r2SCAN+rVV10 run on orthorhombic Ag2GeS2Se in Cmc21, #36 finished: volume per atom = 23 Å³ per atom
LDA run on tetragonal Cu4Nb5Si4 in I4/m, #87 finished: volume per atom = 14 Å³ per atom [experiment: volume = 14.38 Å³/atom (diffraction)]
r2SCAN run on orthorhombic Cd2MgSSe2 in Cmc21, #36 finished: volume per atom = 27 Å³ per atom
r2SCAN+D4 run on tetragonal Bi2ClO4Tb in P4/mmm, #123 finished: volume per atom = 17 Å³ per atom [experiment: volume = 16.63 Å³/atom (diffraction)]